First-principles data

## Pd2AgCu3 (P4/mmm, No. 123)
HSE06 results
lowest Γ-point phonon frequency excluding acoustic modes (imaginary reported as negative): 97.30 1/cm

## Ti3VC2N2 (Cmmm, No. 65)
GFN1-xTB (tight binding) results
lowest Γ-point phonon frequency excluding acoustic modes (imaginary reported as negative): 151.9 1/cm

## BZO (I4/mcm, No. 140), shear strain of +4.5% between the [110] and [001] directions
LDA results
calculated energy band gap: 2.96 eV
experiment: unstrained BaZrO3 (perovskite, Pm-3m): band gap 5.0 eV (powder, optical spectroscopy)

## SrPtAl2 (R-3m, No. 166)
PET-OMat-S (machine-learned potential) results
cell volume per atom: 23.3 Å3/atom

## MgCd2S2Se (Imm2)
PET-OMAD-S (machine-learned potential) results
polycrystalline shear modulus in the Voigt-Reuss-Hill approximation: 15.41 GPa
Young's modulus (Voigt–Reuss–Hill average): 42.31 GPa
Poisson's ratio from the Hill-averaged bulk and shear moduli: 0.373
polycrystalline longitudinal sound velocity: 4.192 km/s
S-wave velocity of the polycrystalline material: 1.888 km/s
Debye temperature from elastic wave velocities: 216.5 K

## Ti2S (P6_3/mmc, No. 194)
RPA@r2SCAN results
E_f: -1.12 eV per atom

## KNaIn2I2Br2 (P2/m, No. 10)
PBEsol results
mean clamped-ion dielectric constant: 4.381
long-wavelength index of refraction (isotropic average): 2.093

## rhombohedral perovskite potassium niobium oxide, +1% biaxial strain parallel to (0001)
PBEsol results
remark: without LO-TO splitting
highest optical phonon frequency at Γ: 561 1/cm
experiment: unstrained KNbO3 (R3m): highest zone-centre phonon 600 cm⁻¹ (A1(TO) frequency)